EAM (force field) gives Ni4Au2Ag3 (space group C2/m, no. 12) a cell volume per atom of 14.6 A^3/atom.
r2SCAN gives Cu4P3S4 (space group P-1, no. 2) (biaxial ε_∥ = -1.6%, (001) plane) a cell volume per atom of 17.9 A^3/atom.
rVV10 predicts that C5H5NO3S (space group P2_1/c, no. 14) (P = 2 GPa) has an electron effective mass m* of 1.92 m_e.
r2SCAN gives NbCu2 (space group Immm, no. 71) (remark: doubtful) a N(E) within ~0.2 eV of E_F of 0.479 states/eV per atom and a mean carrier speed at the Fermi energy of 4.088 10⁵ m/s.
r2SCAN+D3(BJ) predicts that AlInSe3 (space group R3m) has a cell volume per atom of 24.8 A^3/atom.
r2SCAN gives Cu4Ga3Sn3 (space group P3m1, no. 156) a volumetric mass density of 7.594 g cm⁻³, a ⟨d_NN⟩ of 2.539 Å, a unit cell dimension a of 4.122 Å, a c-axis length of 12.18 Å and a mean Ga-site bond distance (CN = 10) of 2.844 Å.
PET-OMAD-S (machine-learned potential) predicts that YScCTe (space group P63mc) (remark: without LO-TO splitting) has a highest-frequency Γ mode without LO–TO splitting of 458 cm⁻¹.
rVV10 gives C29H23OP (space group Cc, no. 9) (P = 0.5 GPa) a longest center-to-vertex distance in the P coordination polyhedron of 1.513 Å and a volumetric strain of -3.593 %.
r2SCAN+D3(BJ) predicts that Hf2Sn3Se10 (space group C2/m, no. 12) (biaxial ε_∥ = +0.75%, (001) plane) has a strain-induced change in total energy of 0.615 meV/atom and an average in-plane stress (tensile positive) of 0.554 GPa.
PET-OMat-S (machine-learned potential) predicts that Li3CuI4 (space group Amm2, no. 38) has a lowest zone-center optical phonon frequency (negative if imaginary) of 29.09 cm⁻¹.
HSE06 gives Cs2MnFeC6N6 (space group Fm-3m) a largest single-site spin moment (m_max) of 4.564 μB.
SCAN predicts that A15 V3Au (space group Pm-3n, no. 223) (remark: doubtful: it includes the strain energy of another functional's geometry) has a formation enthalpy of -0.24 eV/atom.
HSE12s predicts that lead metastannate (space group R-3, no. 148) has a calculated E_g^dir of 4.403 eV. In experiments on PbSnO3 (Fd-3m), the band gap is 2.8 eV (powder, UV-vis diffuse reflectance).
r2SCAN gives CaAg2GeS3Se (space group P2_1, no. 4) (lattice fixed to that of SrAg2GeS3Se) an electron effective mass m* of 0.49 m_e.
LDA predicts that Li2Pb2Se3 (space group C2/m, no. 12) (remark: doubtful: the gap is so narrow that the bands may be crossed or inverted) has a calculated band gap of 0.10 eV.
HSE06 predicts that CuAgZnSiSe2Te2 (space group C2, no. 5) has a formation enthalpy of -0.37 eV/atom.
PET-OMat-S (machine-learned potential) gives Sn2Cd3Se3Te2 (space group R3m, no. 160) a cell volume per atom of 35.8 A^3/atom.
vdW-DF-cx gives CsSnBiBr6 (space group P312, no. 149) a formation enthalpy of -1.30 eV/atom.
r2SCAN predicts that FeCo3Pd (space group Imm2) (remark: doubtful: it includes the strain energy of another functional's geometry) has a formation enthalpy of 0.02 eV/atom.
r2SCAN+SOC gives SmCo2P2 (space group I4/mmm) a N(E) within ~0.2 eV of E_F of 1.079 states/eV per atom, a largest single-site spin moment (m_max) of 5.184 μB and a largest orbital moment magnitude on any atom of 0.526 μB.
r2SCAN predicts that CdHg2S3 (space group Cc, no. 9) has a formation enthalpy of -0.39 eV/atom.
PET-OMat-S (machine-learned potential) gives RuRhNiCu (space group Cmm2) a formation enthalpy of 0.27 eV/atom.
r2SCANh predicts that Bi2Si2O7 (space group Fd-3m, no. 227) has a calculated band gap of 3.77 eV.
r2SCAN+D3(BJ) gives CS14 (space group R-3m) (at 1.5 GPa) a volumetric strain of -9.306 %.